Calculated properties

Within DFT-r2SCAN, Nb2Be3Al in P6_3/mmc is found to have a cell volume per atom of 13 Å^3/atom.

Gd3GaO6 in Cmc2_1 was studied in r2SCAN+rVV10, where its cell volume per atom equals 14 Å^3/atom. When it is measured, the volume is 13.90 Å³/atom (293 K, diffraction).

HfZr3BN3 in Pm-3m was studied in r2SCAN+rVV10, where its cell volume per atom equals 12 Å^3/atom.

Within DFT-r2SCAN, Ba3Pd2Zn3 in Cmcm is found to have a cell volume per atom of 28 Å^3/atom.

Within DFT-r2SCAN, YHf44B90 in Cmmm is found to have a cell volume per atom of 10 Å^3/atom.

Within DFT-r2SCAN, ZrPdGa2 in Pnma is found to have a cell volume per atom of 17 Å^3/atom.

Within DFT-r2SCAN, Zr3Ni3Sb4 in I-43d is found to have a cell volume per atom of 19 Å^3/atom. In experiments on it, the volume is 18.60 Å³/atom (295 K, diffraction).

La4BiTe3 in I4/mmm was studied in DFT-r2SCAN, where its cell volume per atom equals 35 Å^3/atom.

Within DFT-r2SCAN, Mg6Se5S in C2/m is found to have a cell volume per atom of 20 Å^3/atom.

RbCOF3 (rubidium trifluoromethoxide) in P2_1/c was studied in r2SCAN+rVV10, where its cell volume per atom equals 15 Å^3/atom.

Within DFT-r2SCAN, SrAu11Ge in C2/m is found to have a cell volume per atom of 19 Å^3/atom.

β-zirconium molybdate was studied in r2SCAN+rVV10, where its cell volume per atom equals 13 Å^3/atom. When ZrMo2O8 (C2/c) is measured, the volume is 13.00 Å³/atom (diffraction).

Within r2SCAN+rVV10, CuAlSeS in I212121 is found to have a cell volume per atom of 20 Å^3/atom.

Be2SnGeP4 in I-4 was studied in DFT-r2SCAN, where its cell volume per atom equals 19 Å^3/atom.

MnNi7As2 in I4/mmm was studied in DFT-r2SCAN, where its cell volume per atom equals 12 Å^3/atom.

Within r2SCANh, Cd12Zn3SnS16 in I-43m (non-spin-polarized) is found to have a cell volume per atom of 25 Å^3/atom.

Ti6CO2 in P-31m was studied in DFT-r2SCAN, where its cell volume per atom equals 12 Å^3/atom.

Within DFT-r2SCAN, OsMo17N36 in Cm is found to have a cell volume per atom of 9 Å^3/atom.

Bi5Ga2O12 in C2/m was studied in DFT-r2SCAN, where its cell volume per atom equals 14 Å^3/atom.

AsTeS2 in P1 was studied in vdW-DF-cx, where its cell volume per atom equals 27 Å^3/atom.

Within DFT-r2SCAN, PrCo12B6 in R-3m is found to have a cell volume per atom of 10 Å^3/atom.

Within DFT-r2SCAN, FeBe12 in I4/mmm is found to have a cell volume per atom of 8 Å^3/atom.

CsDyW2O8 in Pccm was studied in r2SCAN+rVV10, where its cell volume per atom equals 16 Å^3/atom.

Within r2SCAN+rVV10, Mg5In3 in Fmmm is found to have a cell volume per atom of 22 Å^3/atom.